{"compound": "Sr2Mn2OTe2F2", "space_group": "I4/mmm", "system": "constrained to the Sr2Mn2OSe2F2 lattice", "method": "HSE", "magnetic moment [μB per atom]": 0.0}
{"compound": "LiSrCuF6", "space_group": "P312", "system": "ε_[1-100] = +1.5%, uniaxial", "method": "r²SCAN", "volume [Å³ per atom]": 13}
{"compound": "Mn3HgTe4", "space_group": "Pm", "method": "TM", "remark": "not the ground state", "density of states within about 0.2 eV of the Fermi level [states/eV per atom]": 0.065, "spin polarisation near the Fermi level [%]": -20.57, "largest spin moment on one atom [μB]": 4.386}
{"compound": "ordered Cd0.75Zn0.25O", "space_group": "P-43m", "system": "under biaxial strain of +0.5% in the (110) plane", "method": "r2SCAN+D3(BJ)-ATM", "energy relative to the unstrained cell [meV/atom]": 0.293, "mean in-plane stress, positive in tension [GPa]": 0.635}
{"compound": "MoPtAl2", "space_group": "P4/mmm", "system": "under biaxial strain of -2% in the (001) plane", "method": "HSE", "lowest optical phonon at the zone centre (negative if imaginary) [cm⁻¹]": 93.81}
{"compound": "Ti3HfC3N", "space_group": "Amm2", "method": "GGA-PBEsol", "phonon-limited resistivity at 300 K [μΩ cm]": 15}
{"compound": "MgGaAsO", "space_group": "Pca21", "method": "r²SCAN", "electron effective mass [electron masses]": 0.20}
{"compound": "Ta2MoN3", "space_group": "R32", "system": "ε_[0001] = -1%, uniaxial", "method": "PBEsol+DMFT", "calculated band gap [eV]": 0.0}
{"compound": "Cd7Se5Te2", "space_group": "R3m", "method": "HSEsol", "calculated smallest direct gap [eV]": 0.789}
{"compound": "Sr2ZnBiAs", "space_group": "Cmc21", "method": "HSEsol", "volume [Å³ per atom]": 30}
{"compound": "Ni4InSn7", "space_group": "P-43m", "method": "MACE-MPA-0 (machine-learned potential)", "bulk modulus [GPa]": 74}
{"compound": "Ti3MoAl2C2", "space_group": "P3m1", "method": "HSE", "remark": "without LO-TO splitting", "highest zone-center phonon [cm⁻¹]": 693}
{"compound": "orthorhombic BeSiN2", "space_group": "Pna21", "method": "HSE06+BSE", "refractive index at 589 nm with excitons": 2.157}
{"compound": "Rh2O3(II)-type In2O3", "system": "+3% biaxial strain in (010), no Poisson relaxation", "method": "GGA-PBEsol", "lowest optical phonon at the zone centre (negative if imaginary) [cm⁻¹]": 88.66}
{"compound": "InGa3AlAs2Sb3", "space_group": "Cm", "method": "GGA-PBEsol", "remark": "doubtful: the gap is so narrow that the bands may be crossed or inverted", "calculated band gap [eV]": 0.1}
{"compound": "Ra4SrO5", "space_group": "I4/m", "method": "GGA-PBEsol", "bulk modulus [GPa]": 70}
{"compound": "Zr3Pd4BiAs3", "space_group": "I222", "method": "GGA-PBEsol", "shear modulus (Hill average) [GPa]": 38.32, "Young's modulus (Hill average) [GPa]": 103.5, "highest zone-centre vibration of the computed cell [cm⁻¹]": 249.5, "energy of mixing from Zr3Pd4As4 and Zr3Pd4Bi4 in the I-42m structure [meV/atom]": 22.37, "Poisson's ratio (Hill average)": 0.350, "longitudinal speed of sound in a polycrystal [km/s]": 4.502}
{"compound": "ordered Zn0.5Cd0.5S", "space_group": "P-4m2", "method": "r²SCAN", "mean electronic relative permittivity": 5.500, "long-wavelength refractive index (mean over directions)": 2.345}
{"compound": "ordered ZnSe0.5Te0.5", "space_group": "P3m1", "method": "Stillinger-Weber (force field)", "elastic constant C44 [GPa]": 28.31, "Poisson's ratio (Hill average)": 0.316, "longitudinal speed of sound in a polycrystal [km/s]": 4.723, "transverse speed of sound in a polycrystal [km/s]": 2.449, "elastic Debye temperature [K]": 276.7}
{"compound": "Y3Sc2InN6", "space_group": "C2/m", "method": "TM", "remark": "doubtful", "electron effective mass [electron masses]": 0.31}
{"compound": "Sr2ScWS3O3", "space_group": "Cm", "method": "GGA-PBEsol", "formation energy [eV per atom]": -2.2}
{"compound": "InGaPSb", "space_group": "P3m1", "method": "HSE", "formation energy [eV per atom]": -0.3}
{"compound": "SrCaSn", "space_group": "F-43m", "lab value": "SrCaSn (Pnma): volume 35.12 Å³/atom (diffraction)", "method": "PBEsol0", "volume [Å³ per atom]": 38}
{"compound": "BaGa2Te4", "space_group": "P4/nbm", "method": "r²SCAN", "electron effective mass [electron masses]": 0.25}